Simulation summary

In2GaAs2Sb (space group P3m1)
functional: PBEsol
crystallographic density Dx: 5.566 g/cm³
average nearest-neighbor distance ⟨dNN⟩: 2.584 Å
lattice constant a: 4.306 Å
cell length c: 10.61 Å
average nearest-neighbor distance at the 4-coordinate As site: 2.593 Å

HfTi4V2N7 (space group R3m)
functional: SevenNet-l3i5 (machine-learned potential)
bulk elastic modulus: 319 GPa

wurtzite HgSe
functional: PBEsol
remark: doubtful
stiffness matrix element C44: 11.26 GPa
νH: 0.383
aggregate compressional wave velocity VP: 2.925 km s⁻¹
shear sound speed (polycrystalline): 1.273 km s⁻¹
Debye temperature from elastic constants: 139.2 K
observed: HgSe (F-43m): Poisson's ratio = 0.361 (isotropic average of measured elastic constants), Debye temperature = 151 K

Ni3Al2 (space group P4/mmm), +2.25% biaxial strain in the (001) plane
functional: PBEsol
remark: doubtful
maximum local spin moment: 0.109 μB

CsCl-type ErZn, +2% uniaxial deformation along [110], cell otherwise fixed
functional: PBEsol
net magnetic moment μ: 1.19 Bohr magnetons per atom

TiMoNi3Al3 (space group R3m)
functional: PET-OMat-S (machine-learned potential)
average volume per atom: 13.4 Å3/atom

HfTaCN (space group R3m)
functional: LDA
D(E) averaged from about 0.2 eV below to about 0.2 eV above EF: 0.286 states/eV per atom
average electron speed at the Fermi level: 7.920 10⁵ m/s

ordered TiGe0.25Si0.75 (space group R3)
functional: vdW-DF-C09
enthalpy of formation: -0.56 eV/atom

Mn2TiMoO7 (space group Cm)
functional: PBEsol
average nearest-neighbor distance at the 4-coordinate Ti site: 1.848 Å

ordered K3Ta0.5Nb0.5Se8 (space group C2)
functional: SevenNet-0 (machine-learned potential)
average volume per atom: 31.9 Å3/atom

zinc-blende InP (space group F-43m), -2.25% uniaxial strain along [110]
functional: GFN1-xTB (tight binding)
E_strain: 3.086 meV atom⁻¹
stress along the uniaxial loading direction (positive for tension): -1.653 GPa

Fe6Co5Ni (space group Cmmm), ε_biax = -0.5% in the (001) plane
functional: PBEsol
calculated band gap: 0.00 eV

ordered Hf0.4Zr0.2Ti0.4N (space group Imm2)
functional: PBEsol
D(E) averaged from about 0.2 eV below to about 0.2 eV above EF: 0.384 states/eV per atom

Rb2InGaSe4 (space group I-42m)
functional: MACE-MPA-0 (machine-learned potential)
shear modulus (VRH average): 10.30 GPa
E_Hill: 26.03 GPa
stiffness matrix element C11: 30.38 GPa
stiffness matrix element C12: 10.81 GPa
stiffness matrix element C13: 3.92 GPa
stiffness matrix element C33: 74.94 GPa

PtPdSi2 (space group P21/m)
functional: PBE
average volume per atom: 15.2 Å3/atom

ordered Mg0.25Cd0.25Zn0.5Te (space group P-4m2)
functional: r²SCAN
calculated band gap: 1.71 eV

ordered Al0.5Ga0.5B2N3 (space group Pm), ε_biax = -3% in the (001) plane
functional: HSE06@PBE
calculated direct gap Eg,dir: 3.789 eV

Hf2ZrMoN4 (space group P3m1)
functional: PET-OMat-S (machine-learned potential)
average volume per atom: 11.8 Å3/atom

Ru3Ni3P4 (space group Pmm2), +0.8% uniaxial strain along [001]
functional: PBE
longest P bond length in the first coordination shell: 2.584 Å
mean transverse normal strain: -0.373 %

Cd5ZnS5Se (space group P2), +3% uniaxial deformation along [001], cell otherwise fixed
functional: HSE06@PBE
calculated direct gap Eg,dir: 1.828 eV

CoNiGeSi (space group Pmm2)
functional: PET-OMat-S (machine-learned potential)
enthalpy of formation: -0.28 eV/atom

perovskite-type Mn4C, -3% biaxial strain parallel to (111), zero out-of-plane strain
functional: PBE
remark: doubtful
net magnetic moment μ: 0.05 Bohr magnetons per atom

ordered InGa0.5Al0.5O3 (space group P-6m2), ε_biax = +2% in the (0001) plane
functional: PBE
(0001) out-of-plane strain: -1.820 %

VTa2NbO8 (space group Cmmm), ε_biax = -3% in the (010) plane
functional: CHGNet 0.3.0 (machine-learned potential)
average volume per atom: 11.6 Å3/atom

MgPb2S2Se (space group Imm2), +1.5% biaxial strain parallel to (100), zero out-of-plane strain
functional: HSE06
calculated band gap: 1.28 eV

Cu2ZrP2 (space group P-3m1), uniaxial [0001] strain of +2.4%
functional: PBEsol
remark: doubtful
stress along the uniaxial loading direction (positive for tension): 4.455 GPa

WC-type TaC (space group P-6m2)
functional: PBE
D(E) averaged from about 0.2 eV below to about 0.2 eV above EF: 0.846 states/eV per atom
average electron speed at the Fermi level: 3.605 10⁵ m/s

Ce3InO (space group Pm-3m)
functional: PBEsol
average volume per atom: 22.3 Å3/atom

Sr2InTaO6 (space group C2/m), ε_biax = +3% in the (100) plane
functional: TPSS
calculated band gap: 3.68 eV
observed: unstrained Sr2InTaO6 (P21/c): band gap = 3.84 eV (powder, diffuse reflectance)

anatase TiO2 (space group I41/amd), -2.25% uniaxial strain along [001], other dimensions held
functional: PBE
remark: without LO-TO splitting
top zone-centre optical mode: 610 1/cm
observed: unstrained TiO2 (anatase, I41/amd): highest zone-centre phonon = 639 cm⁻¹ (powder, Raman)

In2GaAlN4 (space group I-4), +3% biaxial strain in the (001) plane, other dimensions held
functional: PBEsol
lowest optical phonon frequency at Γ (imaginary shown as negative): 142.3 1/cm

TiSnS2Se2 (space group P2/m)
functional: r2SCAN+rVV10
D(E) averaged from about 0.2 eV below to about 0.2 eV above EF: 0.216 states/eV per atom